Crystal; Symmetry; Case; Functional; Remark; Result; experimental value
PdNi5; P-6m2; -; HSE; -; computed band gap 0.00 eV; -
Ge3N8Si2Zr; R-3m; -; GGA-PBEsol; without LO-TO splitting; highest zone-center phonon frequency 874 cm⁻¹; -
NaRbS2Zn; C2/c; -; BEEF-vdW; -; volume 26.5 Å³ per atom; -
Ti2AlN; P63/mmc; +1% biaxial strain in the (0001) plane, other dimensions held; HSE; -; lowest optical phonon at the zone centre (negative if imaginary) 108.5 cm⁻¹; -
GaIn5Sb6; C222; -; GGA-PBEsol; -; bulk modulus 44 GPa; -
Au4Bi2GeS; I4/mmm; -; r²SCAN; -; "density 12.61 g/cm³; mean distance to the nearest neighbour 2.742 Å; lattice constant a 7.486 Å; lattice constant c 6.158 Å; mean distance from the Au site to its 4 nearest neighbours 2.854 Å"; -
Al3AsPSb; C222; -3% uniaxial strain along [010]; HSE; -; computed band gap 1.59 eV; -
Al2WZn; I-4m2; -; optPBE-vdW; -; formation energy -0.08 eV per atom; -
Pt5Zn; C2/m; -; r²SCAN; without LO-TO splitting; highest zone-center phonon frequency 195 cm⁻¹; -
PbRh4Si3Sr4; I4mm; -; PET-MAD-S 1.6 (machine-learned potential); doubtful: it relaxed to a cell whose proportions differ from the given one's by over 8%; formation energy -0.73 eV per atom; -
YSc5WO12; P1; +2% biaxial strain in the (001) plane; GGA-PBEsol; -; static dielectric constant 33.3; -
B3N2P; I-4m2; -0.8% uniaxial strain along [110]; r²SCAN; -; "energy relative to the unstrained cell 0.871 meV/atom; uniaxial stress, positive in tension -4.184 GPa"; -
rhombohedral BaTiO3; R3m; +1.5% uniaxial strain along [11-20]; r²SCAN; -; volume 13.1 Å³ per atom; unstrained BaTiO3 (R3m): volume 12.84 Å³/atom (diffraction)
BaF3Fr; R3c; -; B3LYP+SOC; -; "shear modulus (Hill average) 11.21 GPa; Young's modulus (Hill average) 29.86 GPa; elastic constant C11 51.82 GPa; elastic constant C12 27.59 GPa; elastic constant C13 21.82 GPa; elastic constant C33 31.69 GPa"; -
AuBr2ClNa4; P2/m; -; optB88-vdW; -; mean electron effective mass 0.36 electron masses; -
Cu3GaTi2; P4/mmm; -; GGA-PBEsol; -; "spin polarisation near the Fermi level -6.73 %; shear modulus (Hill average) 27.55 GPa; Young's modulus (Hill average) 77.30 GPa; elastic constant C11 136.8 GPa; elastic constant C12 123.1 GPa; elastic constant C13 134.5 GPa"; -
GaNbTi2; Fm-3m; -; PET-OMat-S (machine-learned potential); -; volume 16.6 Å³ per atom; -
Ni2RhTa; P4/mmm; -; GGA-PBEsol; -; elastic Debye temperature 444.4 K; -
Si5Sn3; R3m; at 8 GPa; r²SCAN; -; volume 23.1 Å³ per atom; -
S2W; R-3m; -; BEEF-vdW; -; volume 19.4 Å³ per atom; S2W (R3m): volume 17.74 Å³/atom (diffraction)
InGa2AlSb2As2; Cm; -; SevenNet-0 (machine-learned potential); -; formation energy -0.23 eV per atom; -
MoN; P63/mmc; +2.4% biaxial strain in the (11-20) plane; HSE; -; computed band gap 0.00 eV; unstrained MoN (phase not stated): band gap 0 eV (a metal, no gap)
cubic BP; -; -1% uniaxial strain along [110]; BLYP; -; static dielectric constant 8.9; unstrained BP (cubic, F-43m): static permittivity 11 (298 K)
Hf2Li3Se6Zr; P-31m; -; GGA-PBEsol; -; "longitudinal speed of sound in a polycrystal 4.057 km/s; transverse speed of sound in a polycrystal 2.439 km/s; elastic Debye temperature 300.0 K"; -